Formula & Space group & System & experimental value & Functional & Remark & Result \\
\hline
GeO$_4$Si & Cmmm & - & - & DFT-r2SCAN & - & electron band mass 0.36 m_0 \\
CoGeLa & I4$_1$md & - & CoGeLa (P4/nmm): volume = 20.60 Å³/atom (diffraction) & DFT-PBEsol & - & volume 20.2 Å^3/atom \\
Fe$_2$Ni$_9$Pb & P4/mmm & - & - & MACE-MPA-0 (machine-learned potential) & - & single-crystal elastic constant C44 96.13 GPa; ν$_{VRH}$ 0.305; isotropic aggregate V$_P$ 5.386 km s⁻¹; polycrystalline transverse sound velocity 2.852 km s⁻¹; Debye temperature from elastic wave velocities 414.4 K \\
AlGaTa$_6$ & P-6m2 & - & - & DFT-HSE06 & - & electronic density of states near the Fermi level (within about 0.2 eV) 0.881 states/eV per atom \\
Cd$_3$SnTe$_4$ & Pm-3m & +2.25% shear strain between [110] and [001] & - & rSCAN & - & electronic density of states near the Fermi level (within about 0.2 eV) 0.177 states/eV per atom; total energy per atom referenced to zero strain 0.967 meV atom⁻¹; shearing stress (τ) 0.478 GPa \\
CaCu$_2$Sn$_2$Y & P-3m1 & - & - & DFT-PBEsol & - & calculated band gap 0.00 eV \\
Fe$_2$MnNi$_5$ & Cmmm & - & - & PET-OMat-S (machine-learned potential) & - & incompressibility 160 GPa \\
FeP$_2$PdSr & F222 & - & - & DFT-r2SCAN & - & calculated band gap 0.00 eV \\
MgCd2Zn2O5 & I-4m2 & -0.8% biaxial strain in the (001) plane & - & SCAN+rVV10 & - & volume 13.3 Å^3/atom \\
Al$_2$Ir$_3$Ta & P4/mmm & - & - & DFT-HSE06 & - & volume 14.1 Å^3/atom \\
CeFeGe$_2$ & Cmcm & - & - & DFT-r2SCAN & - & formation energy from the elements -0.38 eV atom⁻¹ \\
cubic NbO$_3$Sr & - & - & - & rSCAN & - & electronic density of states near the Fermi level (within about 0.2 eV) 0.243 states/eV per atom \\
CsHgN$_3$O$_6$ & R3 & -4.5% biaxial strain in the (0001) plane, other dimensions held & - & DFT-r2SCAN & doubtful: two programs disagree under PBEsol & electron band mass 0.69 m_0 \\
Ge$_4$Pd$_3$Pt & Pm & - & - & DFT-PBEsol & - & volume 15.9 Å^3/atom \\
B$_7$N$_2$P$_5$ & I-4m2 & - & - & AM05 & doubtful: it includes the strain energy of another functional's geometry & formation energy from the elements -0.29 eV atom⁻¹ \\
NiBaO3 & Pm-3m, cubic & - & - & HSE12s & - & electronic density of states near the Fermi level (within about 0.2 eV) 0.133 states/eV per atom; highest spin magnetic moment among all atomic sites 1.475 μB \\